DFT results

crystal; space group; case; functional; remark; result; measured
TaNb2O6; P42/mnm; (001) surface, 8.7 Å film; hybrid DFT (HSE06); -; calculated E_gap 0.0 eV; -
BiSbAsP; P1; -; DFT (PBEsol); -; volume per atom 25 Å^3/atom; -
α-CuAlBr4; P-42c; (101) surface, 15.0 Å film; hybrid DFT (HSE06); -; E_vac − E_VBM 6.9 eV; -
Sr3MgCd3La; I4/mmm; -; DFT (r2SCAN); -; volume per atom 33 Å^3/atom; -
monoclinic Ca₂MnBr₆; No. 12; 2D form, 1-layer; PBEsol+SOC; -; E_vac − E_VBM 6.3 eV; -
orthorhombic Ni₄Pd₃Al; No. 69; -; HSEsol; doubtful; electronic density of states near the Fermi level (within about 0.4 eV) 0.359 states/eV per atom; -
tetragonal Ti₇Cu₃Al₄; No. 99; -; hybrid DFT (HSE06); -; electronic density of states near the Fermi level (within about 0.4 eV) 0.652 states/eV per atom; -
tetragonal CaZn₂GaAl; No. 119; -; DFT (r2SCAN); -; volume per atom 19 Å^3/atom; -
monoclinic SrTiO₃; No. 11; (010) slab, 7.7 Å thick; DFT (r2SCAN); -; E_vac − E_VBM 5.6 eV; SrTiO3 (cubic perovskite, Pm-3m): ionisation energy = 7.5 eV ((001) face, photoelectron spectroscopy)
monoclinic CuNiO₂; No. 12; -; DFT (r2SCAN); -; volume per atom 10 Å^3/atom; -
monoclinic PdPt₇Te₁₂; No. 6; -; PET-OMat-S (machine-learned potential); -; K_0 48 GPa; -
Ti4Pd; I4/mmm; W substituting for Ti (next to 1 Pd and 13 Ti), 1 in 20; DFT (PBEsol); -; substitutional energy -0.3 eV; -
Fe2Al; I4/mmm; (100) surface, 4.3 Å film; hybrid DFT (HSE06); -; "electronic density of states near the Fermi level (within about 0.2 eV) 0.304 states/eV per atom; spin polarization around the Fermi energy 27.68 %; largest on-site spin moment 3.094 μ_B"; -
WIr; -; (110) thin film, ~8 Å thick, outermost Ir replaced by Pt; DFT-LDA; -; electronic density of states near the Fermi level (within about 0.2 eV) 0.778 states/eV per atom; -
monoclinic CaCdI₄; No. 12; neutral point defect I_Ca, 36-atom supercell; r2SCANh; -; "calculated largest energy gap near the Fermi level 1.395 eV; calculated occupied-unoccupied gap 1.278 eV; total spin moment per cell 3 μ_B; largest on-site spin moment 1.054 μ_B"; -
A15 Nb3Ge; Pm-3n; Li substituting for Nb, 1 in 24; PET-OMat-S (machine-learned potential); -; substitutional energy 0.9 eV; -
cubic TbAl₂; No. 227; point defect Y_Tb, with 12.5% yttrium; hybrid DFT (HSE06); doubtful: the cell isn't fully relaxed; "electronic density of states near the Fermi level (within about 0.4 eV) 0.882 states/eV per atom; spin polarization around the Fermi energy -60.98 %; total spin moment per cell 44.83 μ_B; largest on-site spin moment 6.237 μ_B"; -
In3GaN4; I-42m; -; r2SCAN+D3(BJ); -; "calculated largest energy gap near the Fermi level 0.293 eV; calculated occupied-unoccupied gap 0.293 eV"; -
tetragonal HfPd₂Cu; No. 123; (110) slab, 9.4 Å thick; TM; -; calculated E_gap 0.0 eV; -
tetragonal BaCuAlSi₂; No. 119; (100) slab, 6.5 Å thick; DFT (r2SCAN); -; calculated E_gap 0.0 eV; -
hexagonal Pd₂InSb; No. 187; point defect Si_Sb, substituted fraction x = 1/8; DFT-LDA; -; electronic density of states near the Fermi level (within about 0.4 eV) 0.483 states/eV per atom; -
rhombohedral BaPd₂Au; No. 166; -; DFT (PBEsol); -; lowest ω_opt(Γ) (< 0 if imaginary) 39.26 cm^-1; -
monoclinic ordered SnS₁.₅Te₀.₅; No. 6; point defect Ge_Sn (site 2 of 4), substituted fraction x = 1/8; rVV10; -; substitutional energy 0.9 eV; -
tetragonal Ag₅Ga₄; No. 139; (100) slab, 9.9 Å thick; hybrid DFT (HSE06); -; calculated E_gap 0.0 eV; -